First-principles data

orthorhombic ZrTaSiGe [Pmm2]
functional: AM05
calculated band gap: 0.00 eV

tetragonal PbTiO2S [P4mm], 5 GPa
functional: DFT-HSE06
calculated band gap: 1.58 eV

trigonal ordered MoS1.5Se0.5 [P3m1]
functional: GW (G0W0@PBEsol)
calculated band gap: 1.01 eV
observed: MoS1.5Se0.5 (alloy, P63/mmc): optical gap 1.79 eV (1 layer, photoluminescence)

rhombohedral WS2, +0.8% uniaxial deformation along [11-20]
functional: HSE06@PBE
calculated band gap: 1.34 eV
observed: unstrained WS2 (3R, R3m): optical gap 2.07 eV

zinc-blende BP [F-43m], ε_biax = +2.25% in the (001) plane, all other strains zero
functional: GW (G0W0@PBEsol)
calculated band gap: 1.66 eV
observed: unstrained BP (zinc blende, F-43m): band gap 2.02 eV (single crystal, 298 K, indirect, photo-emf at Au contact)

rhombohedral magnesium zinc oxide Mg6ZnO7 [R-3m]
functional: HSE06+D4
calculated band gap: 5.40 eV

orthorhombic Ir-Ni-Cu-Al compound IrNiCuAl3 [Cmcm]
functional: DFT-PBEsol
calculated band gap: 0.00 eV

tetragonal Ta-Ir-Co compound TaIrCo2 [P4/mmm]
functional: DFT-PBE
calculated band gap: 0.00 eV

orthorhombic titanium silicide TiSi [Cmmm], +2% uniaxial deformation along [100]
functional: rSCAN
calculated band gap: 0.00 eV
observed: unstrained TiSi (Pnma): band gap 0 eV (metallic, no gap)

antiperovskite Mn3GaC [Pm-3m], spins alternating (111) planes
functional: AM05
calculated band gap: 0.00 eV

orthorhombic tantalum vanadium oxide TaVO5 [Pmn21], +1.6% biaxial strain parallel to (010)
functional: DFT-PBE
calculated band gap: 1.64 eV

HfPtSe4 [P2/m], -3.6% biaxial strain in the (100) plane
functional: PBE+D3(BJ)
calculated band gap: 0.00 eV

La2FeTiO6 [Fm-3m]
functional: DFT-HSE06
calculated band gap: 0.00 eV

cubic niobium bismuth antimonide Nb6BiSb [Pm-3], -1.5% biaxial strain parallel to (001)
functional: DFT-PBEsol
calculated band gap: 0.00 eV

hexagonal ordered Ge0.5Si0.5C [P-6m2], +0.5% uniaxial deformation along [0001]
functional: HSE06@PBE
calculated band gap: 2.12 eV

rhombohedral Li4NCl [R-3m]
functional: GW (G0W0@PBE)
calculated band gap: 3.05 eV

MgSnS3 [P1], on the lattice of MgTiS3
functional: DFT-HSE06
calculated band gap: 1.56 eV

rhombohedral barium aluminum hafnium oxide BaAl2HfO6 [R32]
functional: HSE06@PBE
calculated band gap: 4.90 eV

GeSiO4 [Cmmm]
functional: GW (G0W0@LDA)
calculated band gap: 5.48 eV

In2SeS, sheet
functional: DFT-r2SCAN
calculated band gap: 2.09 eV

Mg3Zn5O8 [Pm]
functional: HSE06@PBE
calculated band gap: 3.26 eV

tetragonal iron manganese aluminum oxide Fe2MnAlO6 [P4/mmm], 8 GPa
functional: DFT-HSE06
calculated band gap: 0.00 eV

CdHgS2 [P3m1]
functional: B3PW91
calculated band gap: 1.37 eV

trigonal cesium sodium chloride Cs2NaCl3 [P-3m1]
functional: DFT-PBE
calculated band gap: 4.81 eV